Ti5Pt3 (P4/mmm) by GGA-PBEsol -> volume 15.5 Å³/atom
Nb2VCr2N5 (R3m, no. 160) by PBEsol+DMFT -> largest lasting moment of a d shell in the paramagnet 2.507 μB, largest instantaneous moment of a d shell 2.821 μB
Cd3Zn2STe4 (Cm, no. 8) by PBEsol+D3(BJ) (remark: doubtful: it includes the strain energy of another functional's geometry) -> formation energy -0.34 eV/atom
Au2InSn (R3m, no. 160) by LDA (remark: doubtful) -> density of states within about 0.4 eV of the Fermi level 0.382 states/eV per atom
NbRh2Zn (I4/mmm), +5.4% shear strain between [001] and [110] by LDA -> density of states within about 0.2 eV of the Fermi level 0.389 states/eV per atom, mean Fermi velocity 5.373 10⁵ m/s
Cu2SiSe3 (Cc) by r²SCAN -> volume 20.7 Å³/atom
CdNbF6 (Fm-3m, no. 225) by r²SCAN -> volume 18.5 Å³/atom
RbLiGeF6 (P312, no. 149), biaxially strained by +1% in the (11-20) plane by SevenNet-l3i5 (machine-learned potential) -> volume 16.4 Å³/atom
arsenic sulfoiodide (AsSI) (P-1, no. 2) by rVV10 -> density 4.365 g/cm³, mean distance to the nearest neighbour 2.530 Å, lattice constant a 4.008 Å, lattice constant b 6.739 Å, lattice constant c 7.127 Å, mean distance from the I site to its 3 nearest neighbours 3.145 Å
Mg6Zn3HgS2Te8 (Cm), +2% biaxial strain in the (100) plane by HSE06 -> volume 31.2 Å³/atom
VOI (P2/c, no. 13) by HSE06 -> largest spin moment on one atom 1.637 μB
Ba2MgSb2 (P-3m1, no. 164) by PET-OMat-S (machine-learned potential) -> volume 40.1 Å³/atom
GdRhGa (P-62m), on the lattice of LaRhGa by GGA-PBEsol -> magnetic moment 2.38 μB/atom
lithium oxide (Li2O) (P42/mnm, no. 136) by LDA (remark: doubtful: it includes the strain energy of another functional's geometry) -> formation energy -2.11 eV/atom [measured: Li2O (Fm-3m): formation enthalpy = -598 kJ/mol, or -2.066 eV/atom (298 K, Kubaschewski thermochemical tables)]
IrZn2Ge (P63/mmc, no. 194) by r²SCAN -> volume 15.5 Å³/atom
indium oxide (In2O3) (Cmc21, no. 36), biaxially strained by +1.5% in the (001) plane by HSE06 (remark: doubtful) -> hole mass (harmonic mean over directions) 2.843 m_e
YFeNi4 (F-43m, no. 216) by r2SCAN+rVV10 -> magnetic moment 0.77 μB/atom [measured: YFeNi4 (alloy, P6/mmm): saturation moment per atom = 0.6667 μB (4 K, magnetometry up to 21 kOe)]
Fe3Co4Si (I41/amd) by GGA-PBEsol -> density of states within about 0.4 eV of the Fermi level 0.877 states/eV per atom, spin polarisation near the Fermi level -53.30 %, largest spin moment on one atom 2.715 μB, energy relative to the P4/mmm order 0.107 meV/atom
Ti3NbC2N2 (R-3m), at 3 GPa by WC -> density of states within about 0.2 eV of the Fermi level 0.370 states/eV per atom
NaHSe (Cc) by PET-OMAD-S (machine-learned potential) -> shear modulus (Hill average) 4.04 GPa, Young's modulus (Hill average) 10.95 GPa, Poisson's ratio (Hill average) 0.355, longitudinal speed of sound in a polycrystal 2.757 km/s, transverse speed of sound in a polycrystal 1.307 km/s, elastic Debye temperature 151.6 K
zinc-blende BeSe (F-43m), -3% biaxial strain in the (111) plane by GGA-PBEsol -> volume 16.1 Å³/atom
SrSiF (R-3m, no. 166) by GGA-PBEsol -> volume 19.7 Å³/atom
Ta4Zr (I4/m) by r²SCAN -> density of states within about 0.2 eV of the Fermi level 1.319 states/eV per atom
CrGa12 (Im-3, no. 204) by SevenNet-l3i5 (machine-learned potential) (remark: without LO-TO splitting) -> highest zone-center phonon 132 cm-1